Simulation summary

Calculations on Ga2AlPAs2 (space group Imm2) with HSE06@PBE yield a calculated direct band gap of 1.835 eV.
With PET-MAD-S 1.6 (machine-learned potential), we obtain for alpha-CaF2 (-0.5% equibiaxial strain in (111)) a V/N of 13 A^3/atom. Experimentally, unstrained CaF2 (Fm-3m) has a volume of 13.59 Å³/atom (298 K, diffraction).
Calculations on monoclinic Ge3N8Sn3 (space group Pm) with HSE06@PBE yield a calculated direct band gap of 2.050 eV.
With PBE+D3, we obtain for B2 CaCd (space group Pm-3m) an electronic DOS in a window of about ±0.2 eV centered on the Fermi energy of 0.648 states/eV per atom.
Calculations on V2GeSi3 (space group C2) with GGA-PBEsol yield a calculated band gap of 0.0 eV.
With GFN1-xTB (tight binding), we obtain for tetragonal Ge2Si (space group I-4m2) (under biaxial strain of +2% in the (110) plane, other dimensions fixed) a calculated band gap of 0.3 eV.
Calculations on α-O3W (space group P4/ncc) (-3% uniaxial strain parallel to [110]) with CHGNet 0.3.0 (machine-learned potential) yield a V/N of 14 A^3/atom. When unstrained O3W (P4/ncc) is measured, the volume is 13.74 Å³/atom (diffraction).
Calculations on orthorhombic AlSb (space group Pmmn) with GGA-PBE yield a V/N of 24 A^3/atom. Measurements on AlSb (F-43m) find a volume of 28.86 Å³/atom (diffraction).
Calculations on AlCu (space group R-3m) with optB88-vdW yield a calculated band gap of 0.0 eV. In the lab, AlCu (C2/m) shows a band gap of 0 eV (metallic, no gap).
With MS2, we obtain for a two-dimensional crystal of SnTe4Zr (remark: doubtful: it includes the strain energy of another functional's geometry) an E_f of -0.5 eV per atom.
With GGA-PBEsol, we obtain for tetragonal HfO8Zr3 (space group P-42m) (+2% equibiaxial strain in (001)) (remark: doubtful: the result may have an error that comes from the set-up or the analysis) a d_max from Zr to its first coordination shell of 2.347 angstrom.
With vdW-DF-cx, we obtain for NaCsGeCl6 (space group F-43m) (-0.8% biaxial strain in the (110) plane) a calculated band gap of 1.5 eV.